Computed values

| crystal | symmetry | case | method | remark | result | observed |
|---|---|---|---|---|---|---|
| ordered Zn0.25Cd0.75Te | #215 | [110] axis strained uniaxially by -1.2% | PBE | - | theoretical direct gap Eg,dir 0.643 eV | - |
| Hf3ZrO8 | I-42m | - | LDA | doubtful: it includes the strain energy of another functional's geometry | formation enthalpy -3.9 eV/atom | - |
| ordered ZnS0.5Te0.5 | #156 | (11-20)-plane biaxial strain: -1.5% | PET-OMat-S (machine-learned potential) | without LO-TO splitting | ω_max(Γ) 286 cm⁻¹ | - |
| germanium monosulfide | #186 | under an applied pressure of 2 GPa | PBE | doubtful: it includes the strain energy of another functional's geometry | H − HB1 163.8 meV per atom | - |
| AgAlSb4O12 | P2/m | - | PBE | - | volume 12 Å³/atom | - |
| In3GaAsSb3 | Pmm2 | +0.8% uniaxial strain along [010] | PET-OMat-S (machine-learned potential) | - | volume 33 Å³/atom | - |
| MoHf3C2N2 | #99 | - | PBE | - | volume 12 Å³/atom | - |
| Al4Ni3 | #12 | (100)-plane biaxial strain: +2.4% | PBE | - | mean density of states in a window of roughly ±0.2 eV centred on EF 0.503 states/eV per atom | - |
| HfFe2PbO6 | #155 | - | PBE | not the ground state | ρ_calc 8.635 g/cm3; mean NN distance 2.015 angstrom; a-axis length 5.484 angstrom; c lattice constant 13.14 angstrom; mean bond length between the Pb site and its 3 nearest neighbours 2.418 angstrom | - |
| boron suboxide | #166 | -4.5% uniaxial deformation along [0001], cell otherwise fixed | SCAN | - | electron effective mass m* 0.34 m_0 | - |
| AgAuNi2 | #12 | ferromagnetic (001) sheets with alternating magnetization | PBE | - | ρ_calc 12.10 g/cm3; mean NN distance 2.685 angstrom | - |
| MoHfGaAlO8 | #8 | (010)-plane biaxial strain: -1.2% | r2SCAN | - | volume 12 Å³/atom | - |
| AgGdSSe | #109 | - | SevenNet-l3i5 (machine-learned potential) | - | formation enthalpy -1.3 eV/atom | - |
| YScAl2O6 | P-3m1 | - | PBE | - | ρ_calc 4.174 g/cm3; mean NN distance 1.937 angstrom; a-axis length 3.359 angstrom; c lattice constant 11.56 angstrom; mean bond length between the Sc site and its 6 nearest neighbours 2.165 angstrom | - |
| TaVSe5 | Pm | - | rev-vdW-DF2 | - | theoretical direct gap Eg,dir 0.552 eV | - |
| Pb2Si6CGe7 | P3m1 | - | PET-OMat-S (machine-learned potential) | - | compression modulus 61 GPa | - |
| Sn2ZrBa3O9 | #65 | (001)-plane biaxial strain: -2.25% | SevenNet-0 (machine-learned potential) | - | strain energy 14.56 meV per atom; average in-plane normal stress (+ tensile, − compressive) -7.222 GPa | - |
| Y3AlN4 | P3m1 | - | HSEsol | - | theoretical direct gap Eg,dir 3.097 eV | - |
| NaCl-type mercury sulfide | - | under an applied pressure of 2 GPa | PET-OMat-S (machine-learned potential) | - | volume 21 Å³/atom | HgS (F-43m) at ambient pressure: volume 25.05 Å³/atom (diffraction) |
| C14 Zn2Ti | - | (0001)-plane biaxial strain: +1.5% | PBEsol | - | strain energy 4.701 meV per atom; average in-plane normal stress (+ tensile, − compressive) 3.573 GPa | - |
| Sr2TiSnO6 | P4/mmm | at 2.5 GPa | PBEsol | - | a-axis length 5.596 angstrom; c lattice constant 3.974 angstrom; ρ_calc 5.841 g/cm3; mean NN distance 2.120 angstrom | - |
| Li3Ag | #194 | - | PBEsol | - | volume 16 Å³/atom | - |
| wurtzite cadmium sulfide | - | (0001)-plane biaxial strain: -0.75% | HSE06 | - | theoretical band gap 2.1 eV | unstrained CdS (greenockite, P63mc): band gap 2.4 eV |
| TiPbLiH6 | #129 | - | rSCAN | doubtful: it includes the strain energy of another functional's geometry | formation enthalpy 0.1 eV/atom | - |
| Al3CoTi2 | #25 | - | PBEsol | - | net spin moment 0.0 μ_B/atom | - |
| Co3Pd3FeMn | #10 | +4.5% (010) biaxial strain, out-of-plane dimension fixed | PBEsol | doubtful | strain energy 56.37 meV per atom | - |
| MgZnAl4Se8 | F-43m | - | PBEsol | - | formation enthalpy -0.9 eV/atom | - |
| GaAl2As3 | I-4m2 | +2% biaxial strain in the (001) plane, other dimensions held | LDA | - | theoretical band gap 0.6 eV | - |
| platinum(II) sulfide | #131 | (100)-plane biaxial strain: +1% | GFN1-xTB (tight binding) | without LO-TO splitting | ω_max(Γ) 367 cm⁻¹ | - |
| PbSiSb2 | #160 | under an applied pressure of 4 GPa | rev-vdW-DF2 | - | ΔV/V -20.34 % | - |
| Ni2RuTiSi8 | #10 | under an applied pressure of 4 GPa | PET-OMat-S (machine-learned potential) | - | volume 14 Å³/atom | - |
| aluminum antimonide | - | - | WC | - | formation enthalpy -0.1 eV/atom | formation enthalpy -50.2 kJ/mol, or -0.26 eV/atom (zincblende, 300 K) |